Simulation summary

rock-salt ZrN (Fm-3m) | PET-OMAD-S (machine-learned potential) | aggregate compressional wave velocity V_P: 7.513 km s⁻¹ | isotropic aggregate V_S: 4.251 km s⁻¹ | Debye temperature (elastic): 618.6 K; vs expt.: Debye temperature 515 K (calorimetric)
cubic sodium telluride (#225), -1.6% uniaxial strain along [110] | DFT-PBEsol | aggregate compressional wave velocity V_P: 3.442 km s⁻¹ | isotropic aggregate V_S: 1.942 km s⁻¹ | Debye temperature (elastic): 203.8 K
fluorite-type Ga2Au | PET-MAD-S 1.6 (machine-learned potential) | aggregate compressional wave velocity V_P: 3.382 km s⁻¹ | isotropic aggregate V_S: 1.383 km s⁻¹ | Debye temperature (elastic): 175.2 K; vs expt.: Debye temperature 196 K (fluorite)
trigonal lithium zirconium nitride (#164), +1.6% biaxial strain in the (0001) plane | DFT-PBEsol | aggregate compressional wave velocity V_P: 8.061 km s⁻¹ | isotropic aggregate V_S: 5.129 km s⁻¹ | Debye temperature (elastic): 774.1 K
α-cesium chloride (#221) | PET-OMAD-S (machine-learned potential) | aggregate compressional wave velocity V_P: 2.773 km s⁻¹ | isotropic aggregate V_S: 1.589 km s⁻¹ | Debye temperature (elastic): 163.0 K; vs expt.: longitudinal speed of sound 2.809 km/s (CsCl type, 298 K, Hill average from single-crystal constants, ultrasonic pulse), transverse speed of sound 1.586 km/s (CsCl type, 298 K, Hill average from single-crystal constants, ultrasonic pulse), Debye temperature 175 K
Heusler SnNi2Sc (#225) | PET-OMAD-S (machine-learned potential) | aggregate compressional wave velocity V_P: 5.098 km s⁻¹ | isotropic aggregate V_S: 2.622 km s⁻¹ | Debye temperature (elastic): 356.8 K
hexagonal zinc sulfide, -1% biaxial strain in the (0001) plane | DFT-PBEsol | aggregate compressional wave velocity V_P: 5.501 km s⁻¹ | isotropic aggregate V_S: 2.817 km s⁻¹ | Debye temperature (elastic): 352.6 K; vs expt.: unstrained ZnS (F-43m): longitudinal speed of sound 5.4 km/s (from the elastic moduli and density); unstrained ZnS (phase not stated): Debye temperature 315 K (calorimetric, low-temperature limit); unstrained ZnS (sphalerite, F-43m): transverse speed of sound 2.56 km/s
C15 W2Zr | PET-OMAD-S (machine-learned potential) | aggregate compressional wave velocity V_P: 4.674 km s⁻¹ | isotropic aggregate V_S: 2.278 km s⁻¹ | Debye temperature (elastic): 289.9 K